| Formula | Symmetry | System | measured | Functional | Remark | Result |
|---|---|---|---|---|---|---|
| cubic RuAgO₃ | Fd-3m | - | - | MACE-MPA-0 (machine-learned potential) | - | average volume per atom 13 Å³ per atom |
| tetragonal CaVS₃ | P4mm | ferromagnetic (001) planes stacked antiferromagnetically | - | PBE | - | average volume per atom 23 Å³ per atom |
| hexagonal Rh₅B₄ | P6₃/mmc | - | volume 10.72 Å³/atom (diffraction) | r²SCAN | - | average volume per atom 11 Å³ per atom |
| tetragonal CaPbTi₂S₆ | P4/mmm | - | - | PW91 | - | calculated band-gap energy 0.0 eV |
| cubic caesium lead chloride | Pm-3m | fixed CsPbBr₃ cell | unstrained CsPbCl3 (cubic perovskite, Pm-3m): Poisson's ratio 0.373 (323 K, Hill average of single-crystal constants, pulse ultrasonic elastic constants), longitudinal speed of sound 2.594 km/s (single crystal, 323 K, isotropic Hill average from single-crystal elastic constants, ultrasonic pulse), transverse speed of sound 1.166 km/s (323 K, isotropic Hill average from single-crystal constants, pulse ultrasonic elastic constants), Debye temperature 119 K (single crystal, 323 K, from elastic constants, isotropic Hill average from single-crystal elastic constants, ultrasonic pulse) | PBE | - | ν_VRH 0.234; polycrystalline longitudinal sound velocity 2.415 km s⁻¹; vt (polycrystal) 1.423 km s⁻¹; θD from elastic constants 133.6 K |
| hexagonal Eu₂Fe₁₂As₄P₃ | P-6 | - | - | PBE+U | - | total magnetic moment per atom 0.1 μ_B/atom |
| Mg2ZnO3 | Pmmm | at 4.5 GPa | - | PBEsol | - | lattice parameter a 2.971 Å; lattice constant b 4.194 Å; lattice parameter c 8.903 Å; crystallographic density Dx 4.850 g cm⁻³; mean NN distance 2.090 Å; d_min(O–first shell) 2.070 Å |
| orthorhombic ScVSiGe | Pmc2₁ | - | - | SevenNet-l3i5 (machine-learned potential) | - | average volume per atom 16 Å³ per atom |
| cubic indium monobromide | Pm-3m | - | - | PBEsol | - | ν_VRH 0.356; polycrystalline longitudinal sound velocity 2.671 km s⁻¹; vt (polycrystal) 1.265 km s⁻¹; θD from elastic constants 138.0 K |
| In4Ga3P2As5 | R3m | +2.4% biaxial strain in the (0001) plane | - | PBE | - | average volume per atom 27 Å³ per atom |
| monoclinic elemental selenium | C2/m | - | - | r²SCAN | doubtful: the k-mesh, or the interpolation on it, may be too coarse | density of electronic states g(E) within roughly 0.2 eV on either side of the Fermi level 0.101 states/eV per atom |
| monoclinic Ir₂Au₂Ga₃Al₃ | Pm | - | - | LDA | - | d_min(Au–first shell) 2.472 Å; longest Au bond length in the first coordination shell 3.133 Å |
| orthorhombic Ba₂AsVO₆ | Amm2 | - | - | PBEsol | - | formation energy -2.3 eV atom⁻¹ |
| Cd2AsI | P3m1 | - | - | PW91 | - | density of electronic states g(E) within roughly 0.2 eV on either side of the Fermi level 0.150 states/eV per atom; average Fermi velocity 4.079 10⁵ m/s |
| cubic Ba₂ZrSnO₆ | Fm-3m | - | - | PBEsol | - | average volume per atom 14 Å³ per atom |
| CdS | P63mc | - | CdS (F-43m): volume 24.81 Å³/atom (diffraction) | PBE | - | average volume per atom 26 Å³ per atom |
| rhombohedral InGa₂AlO₆ | R3 | uniaxial strain ∥ [1-100]: +1%, transverse dimensions constant | - | SCAN | - | electron band mass 0.26 m_e |
| wurtzite GaSb | P63mc | started as wurtzite | - | PET-MAD-S 1.6 (machine-learned potential) | - | average volume per atom 29 Å³ per atom |
| orthorhombic W₂S₃Se | Pmm2 | under uniaxial strain of +1% in the [001] direction | - | PBE+D3(BJ) | - | longest Se bond length in the first coordination shell 2.536 Å; average lateral strain -0.169 % |
| BiSbPI | P3m1 | - | - | PBE | doubtful: it includes the strain energy of another functional's geometry | formation energy 0.0 eV atom⁻¹ |
| orthorhombic Sr₃La₃Ga₂O₁₀ | Fmm2 | - | - | PBEsol | - | average volume per atom 14 Å³ per atom |
| tetragonal Sr₂InTaO₆ | P4/mmm | - | Sr2InTaO6 (C2/m): volume 13.61 Å³/atom (diffraction) | r²SCAN | - | average volume per atom 14 Å³ per atom |
| Cr2WHfN4 | P3m1 | - | - | r²SCAN | doubtful: it includes the strain energy of another functional's geometry | formation energy -0.6 eV atom⁻¹ |
| tetragonal PrMnO₂S | P4/mmm | - | - | PET-OMat-S (machine-learned potential) | - | average volume per atom 15 Å³ per atom |
| monoclinic VSnSe₄ | P2/m | - | - | rVV10 | - | density of electronic states g(E) within roughly 0.4 eV on either side of the Fermi level 0.612 states/eV per atom; highest spin magnetic moment among all atomic sites 0.962 Bohr magnetons |
| tetragonal ZnSnO₂ | P4mm | - | - | PBE | doubtful | electron band mass 0.32 m_e |
| cubic Ba₂TiRuO₆ | Fm-3m | - | - | r²SCAN | doubtful: the cells may be in different spin or electronic states, so their differences needn't come from the stated change | density of electronic states g(E) within roughly 0.2 eV on either side of the Fermi level 0.677 states/eV per atom |
| MgSiNSb | P3m1 | - | - | RPBE | - | average volume per atom 21 Å³ per atom |
| monoclinic AlB₃N₄ | Pm | under uniaxial strain of -1% in the [100] direction | - | rev-vdW-DF2 | - | calculated lowest direct bandgap 3.601 eV |
| orthorhombic Ir₁₁Ni₂Zn₄C₆ | Pmmm | - | - | PBE | - | average volume per atom 12 Å³ per atom |
| trigonal NbGeC₂ | P3m1 | - | - | MACE-MPA-0 (machine-learned potential) | - | formation energy 0.2 eV atom⁻¹ |
| orthorhombic HfNb₃O₈ | Immm | biaxially strained by +2.4% in the (010) plane | - | PBEsol | - | calculated band-gap energy 0.0 eV |